{"formula": "VSn2", "sg": "No. 70", "xc": "DFT-PBE", "volume [Å³ per atom]": 20.5, "experiment": "volume 20.24 Å³/atom (diffraction)"}
{"formula": "RbSr2InBr6", "sg": "No. 11", "xc": "r²SCAN+rVV10", "volume [Å³ per atom]": 35.3}
{"formula": "Li7AsTe2", "sg": "No. 63", "xc": "r²SCAN+rVV10", "volume [Å³ per atom]": 19.1}
{"formula": "WB6", "sg": "No. 58", "xc": "DFT-PBE", "volume [Å³ per atom]": 7.7}
{"formula": "K2AlCrF6", "sg": "No. 225", "xc": "r²SCAN+U", "volume [Å³ per atom]": 14.1}
{"formula": "K2CaH4", "sg": "I4/mmm", "xc": "DFT (r2SCAN)", "volume [Å³ per atom]": 19.6}
{"formula": "Mg2Fe2O5", "sg": "No. 63", "xc": "r²SCAN+U", "volume [Å³ per atom]": 9.8}
{"formula": "CrVMo2O6", "sg": "No. 1", "xc": "r²SCAN+U", "volume [Å³ per atom]": 11.0}
{"formula": "Li2YScO4", "sg": "No. 119", "xc": "DFT (r2SCAN)", "volume [Å³ per atom]": 11.5}
{"formula": "Mn2MoO4", "sg": "No. 227", "xc": "DFT (r2SCAN)", "volume [Å³ per atom]": 11.9}
{"formula": "MnV4O5", "sg": "No. 12", "xc": "r²SCAN+U", "volume [Å³ per atom]": 10.2}
{"formula": "C14 TiZn2", "sg": "P63/mmc", "xc": "DFT (r2SCAN)", "volume [Å³ per atom]": 14.8, "experiment": "volume 15.19 Å³/atom (diffraction)"}